## Ti<sub>4</sub>O (space group Pm-3m)
PBEsol results
incompressibility: 163 GPa

## γ-TiCu (space group P4/nmm), +1.5% biaxial strain in the (110) plane
r2SCAN results
lattice parameter a: 3.108 Å
c: 5.950 Å
ρ: 6.440 g/cc
average nearest-neighbor distance: 2.570 Å
shortest center-to-vertex distance in the Cu coordination polyhedron: 2.524 Å
longest Cu–neighbour distance in the first coordination sphere: 2.753 Å
expt.: unstrained TiCu (amorphous): density = 6.25 g/cm³; unstrained TiCu (γ, B11, P4/nmm): a = 3.12, c = 5.9 Å

## Ag<sub>2</sub>BiGaS<sub>4</sub> (space group I-4)
r2SCAN results
ΔH<sub>f</sub>: -0.4 eV atom⁻¹

## CdZn<sub>2</sub>S<sub>3</sub> (space group I-4m2)
LDA results
mean atomic volume: 20 Å3/atom

## tantalum pentoxide (space group Pmmn), at 20 GPa
HSE06 results
lattice parameter a: 3.739 Å
length of lattice vector b: 12.69 Å
c: 3.776 Å
ρ: 8.190 g/cc
average nearest-neighbor distance: 1.885 Å
shortest center-to-vertex distance in the Ta coordination polyhedron: 1.854 Å
expt.: Ta2O5 (orthorhombic) at ambient pressure: density = 8 g/cm³

## La<sub>2</sub>Cu<sub>2</sub>In (space group Immm)
vdW-DF3-opt1 results
electronic density of states near the Fermi level (within about 0.2 eV): 0.814 states/eV per atom

## SrBi2HfO6 (space group R3), at 3 GPa
r2SCAN results
mean atomic volume: 15 Å3/atom

## manganese orthovanadate (space group P-1), on the lattice of Zn3V2O8
vdW-DF-cx results
largest on-site spin moment: 4.375 μ_B
expt.: unstrained Mn3V2O8 (Cmce): ordered moment = 3.9 μB (for Mn, 3.04 K, neutron powder diffraction)